Calculated properties

compound, space group, system, theory, volume [Å³ per atom], expt.
hexagonal Zr2N2Te, P63/mmc, biaxially strained by -2% in the (0001) plane, HSE06, 16, -
cubic WO2, Fm-3m, -, SOGGA, 10, WO2 (P21/c): volume = 11.09 Å³/atom (diffraction)
Pb4Se2STe, Cm, -, LDA, 28, -
Sr2CaS3, P-3m1, -, HISS, 26, -